DFT results

Formula & Symmetry & System & Theory & Volume [Å³/atom] & experiment \\
\hline
ZnHg3Te4 & R3m, no. 160 & - & PBEsol+D3(BJ) & 33 & - \\
NiSi2 & Fm-3m & -1.5% biaxial strain in the (110) plane & HISS & 13 & unstrained NiSi2 (Fm-3m): volume = 13.17 Å³/atom (diffraction) \\
arsenopyrite-type FeAsTe & - & - & PET-OMat-S (machine-learned potential) & 18 & - \\
chalcopyrite silver aluminum ditelluride & - & -1.6% [110] uniaxial strain & DFT-r2SCAN & 31 & unstrained AgAlTe2 (I-42d): volume = 29.31 Å³/atom (diffraction) \\
NiSn2 & Fm-3m & - & r2SCAN-L & 20 & - \\
Ni2SrSi & R-3m, no. 166 & - & HSE12 & 18 & - \\
L11 PtCu & R-3m & +1.5% biaxial strain in the (11-20) plane & PET-OMAD-S (machine-learned potential) & 14 & - \\
In4NiPd2 & R-3m, no. 166 & - & DFT-HSE06 & 20 & - \\
InAlPSb & R3m & - & DFT-r2SCAN & 27 & - \\
Ba2AlNbO6 & Fm-3m & - & WC & 13 & - \\
Fe4LaCa3C4 & I4mm, no. 107 & (100) in-plane biaxial strain of -0.5% & DFT-PBEsol & 16 & - \\
K2AgYI6 & R3 & - & r2SCAN+SOC & 42 & - \\
Al5InP4As2 & P3m1, no. 156 & - & PET-OMat-S (machine-learned potential) & 23 & - \\
AuPbSnBr7 & P1, no. 1 & - & DFT-r2SCAN & 33 & - \\
zinc-blende indium mononitride & - & +1% [110] uniaxial strain & WC & 16 & unstrained InN (P63mc): volume = 15.39 Å³/atom (diffraction) \\
zinc-blende mercury(II) selenide & - & (111) in-plane biaxial strain of -1% & PET-OMat-S (machine-learned potential) & 30 & unstrained HgSe (F-43m): volume = 28.15 Å³/atom (diffraction) \\